Simulation summary

At the HSE06 hybrid DFT level, intermetallic Hf2Au3 [P4/nmm] (cell parameters taken from Ti2Au3) shows an electronic density of states near the Fermi level (within about 0.2 eV) of 0.227 states/eV per atom. According to LAK, Mo2GaC MAX phase has an electronic density of states near the Fermi level (within about 0.2 eV) of 0.515 states/eV per atom. At the DFT (PBEsol) level, intermetallic Sr2PdPt [R3m] shows an electronic density of states near the Fermi level (within about 0.2 eV) of 0.736 states/eV per atom, a mean carrier speed at the Fermi energy of 2.325 10⁵ m/s, a Hill-averaged shear modulus GH of 11.00 GPa, a VRH Young's modulus of 29.26 GPa, an elastic stiffness c11 of 78.78 GPa and an elastic stiffness c12 of 43.99 GPa. At the HSE03 level, B2 Ir2 La1 N1 [I4/mmm] (+0.8% uniaxial deformation along [001]) shows an electronic density of states near the Fermi level (within about 0.2 eV) of 0.119 states/eV per atom, an energy relative to the unstrained structure of 0.598 meV per atom and a uniaxial stress (+ tensile, − compressive) of 2.081 GPa. At the optB86b-vdW level, intermetallic ZrPd2Zn [P63/mmc] shows an electronic density of states near the Fermi level (within about 0.2 eV) of 0.546 states/eV per atom. According to r2SCAN meta-GGA, C1 N2 Nb2 Ti2 [Imm2] (cell parameters taken from Nb2Mo2CN2) has an electronic density of states near the Fermi level (within about 0.2 eV) of 0.460 states/eV per atom. According to r2SCAN meta-GGA, δ-AuSn [P63/mmc] (+1% uniaxial strain along [1-100]) has an electronic density of states near the Fermi level (within about 0.2 eV) of 0.318 states/eV per atom, a mean carrier speed at the Fermi energy of 11.96 10⁵ m/s, an energy relative to the unstrained structure of 0.428 meV per atom and a uniaxial stress (+ tensile, − compressive) of 0.569 GPa. At the optB86b-vdW level, the barium cobalt copper oxide BaCoCu2O4 [P4/mmm] (cell parameters taken from SrCoCu2O4) shows an electronic density of states near the Fermi level (within about 0.2 eV) of 0.692 states/eV per atom, a spin polarization P close to the Fermi level of -76.37 % and a largest single-site spin moment (m_max) of 1.352 μ_B. At the HSE06 hybrid DFT level, intermetallic TaRh2Ga [I4/mmm] (cell parameters taken from HfRh2Ga) shows an electronic density of states near the Fermi level (within about 0.2 eV) of 0.320 states/eV per atom and a mean carrier speed at the Fermi energy of 3.972 10⁵ m/s. According to r²SCAN-L, the vanadium tungsten silicide V2WSi6 [C222] has an electronic density of states near the Fermi level (within about 0.2 eV) of 0.445 states/eV per atom. At the DFT (PBEsol) level, intermetallic Mg4TiAg [P4/mmm] shows an electronic density of states near the Fermi level (within about 0.2 eV) of 0.638 states/eV per atom, a Hill-averaged shear modulus GH of 32.59 GPa, a VRH Young's modulus of 81.79 GPa, an elastic stiffness c11 of 92.38 GPa, an elastic stiffness c12 of 35.57 GPa and an elastic stiffness c13 of 47.08 GPa. According to DFT-LDA, Ru2RhAg [Pmmm] has an electronic density of states near the Fermi level (within about 0.2 eV) of 1.214 states/eV per atom and a mean carrier speed at the Fermi energy of 3.437 10⁵ m/s. At the r²SCAN+SOC level, W [Pm-3n] shows an electronic density of states near the Fermi level (within about 0.2 eV) of 0.332 states/eV per atom. According to DFT (PBEsol), the indium gallium gold arsenide InGa2AuAs4 [Pmm2] has an electronic density of states near the Fermi level (within about 0.2 eV) of 0.325 states/eV per atom. According to rSCAN, intermetallic IrCu2Al4 [Cmmm] has an electronic density of states near the Fermi level (within about 0.2 eV) of 0.229 states/eV per atom. According to DFT (PBEsol), Ga2SbTe4 [I4/m] has an electronic density of states near the Fermi level (within about 0.2 eV) of 0.676 states/eV per atom, a Hill-averaged shear modulus GH of 13.02 GPa, a VRH Young's modulus of 32.66 GPa, an elastic stiffness c11 of 43.74 GPa, an elastic stiffness c12 of 7.29 GPa and an elastic stiffness c13 of 9.58 GPa. According to PBEsol+D4, infinite-layer BaCuO2 has an electronic density of states near the Fermi level (within about 0.2 eV) of 0.201 states/eV per atom and a mean carrier speed at the Fermi energy of 6.168 10⁵ m/s. At the HSE06 hybrid DFT level, BaSi2 [P6/mmm] shows an electronic density of states near the Fermi level (within about 0.2 eV) of 0.493 states/eV per atom and a mean carrier speed at the Fermi energy of 6.704 10⁵ m/s. At the DFT-LDA level, intermetallic RuPd3 [Pm-3m] shows an electronic density of states near the Fermi level (within about 0.2 eV) of 1.486 states/eV per atom, a mean carrier speed at the Fermi energy of 3.413 10⁵ m/s, a Hill-averaged shear modulus GH of 103.9 GPa, a VRH Young's modulus of 275.0 GPa, an elastic stiffness c11 of 346.8 GPa and an elastic stiffness c12 of 216.1 GPa. At the r²SCAN+D3(BJ) level, intermetallic WAl [Pmma] (cell parameters taken from WIr) shows an electronic density of states near the Fermi level (within about 0.2 eV) of 0.475 states/eV per atom and a mean carrier speed at the Fermi energy of 6.112 10⁵ m/s. At the HSE06 hybrid DFT level, intermetallic TaAgAl [I4mm] shows an electronic density of states near the Fermi level (within about 0.2 eV) of 0.369 states/eV per atom, a mean carrier speed at the Fermi energy of 5.235 10⁵ m/s, a Hill-averaged shear modulus GH of 47.71 GPa, a VRH Young's modulus of 128.4 GPa, an elastic stiffness c11 of 266.0 GPa and an elastic stiffness c12 of 57.25 GPa. According to AM05, intermetallic SrMg5 [P6/mmm] has an electronic density of states near the Fermi level (within about 0.2 eV) of 0.577 states/eV per atom. At the optB86b-vdW level, intermetallic TiAgAl3 [P3m1] (cell parameters taken from TiCuAl3) shows an electronic density of states near the Fermi level (within about 0.2 eV) of 0.587 states/eV per atom. At the r²SCAN+SOC level, the titanium copper germanide TiCuGe [P4/nmm] shows an electronic density of states near the Fermi level (within about 0.2 eV) of 0.452 states/eV per atom. At the HSE03 level, the barium zinc tin silicide BaZnSnSi2 [I-4m2] shows an electronic density of states near the Fermi level (within about 0.2 eV) of 0.321 states/eV per atom. According to HSE06 hybrid DFT, intermetallic MgCd2Bi2 [P-3m1] has an electronic density of states near the Fermi level (within about 0.2 eV) of 0.189 states/eV per atom. According to HSE06 hybrid DFT, hexagonal Mn3Sn has an electronic density of states near the Fermi level (within about 0.2 eV) of 0.468 states/eV per atom, a spin polarization P close to the Fermi level of -59.33 % and a largest single-site spin moment (m_max) of 4.293 μ_B. When Mn3Sn (P63/mmc) is measured, the ordered moment is 3 μB (hexagonal, AB-stacked breathing kagome, for Mn, neutron diffraction). At the HSE06 hybrid DFT level, intermetallic V6CuNi [Pm-3] shows an electronic density of states near the Fermi level (within about 0.2 eV) of 0.940 states/eV per atom. According to r²SCAN+SOC, YTiGe [P4/nmm] has an electronic density of states near the Fermi level (within about 0.2 eV) of 0.931 states/eV per atom. According to LDA (VWN), the yttrium cobalt phosphide YCo2P2 [I4/mmm] ((100) plane strained biaxially by -2.4%) has an electronic density of states near the Fermi level (within about 0.2 eV) of 0.587 states/eV per atom, a spin polarization P close to the Fermi level of -19.42 % and a largest single-site spin moment (m_max) of 0.561 μ_B. At the HISS level, LuCo2Ge2 [I4/mmm] (+3% uniaxial strain along [001]) shows an electronic density of states near the Fermi level (within about 0.2 eV) of 0.201 states/eV per atom, an energy relative to the unstrained structure of 8.909 meV per atom and a uniaxial stress (+ tensile, − compressive) of 6.167 GPa. At the DFT (PBEsol) level, ordered Ge1.5Si1.5C [Cm] shows an electronic density of states near the Fermi level (within about 0.2 eV) of 0.115 states/eV per atom.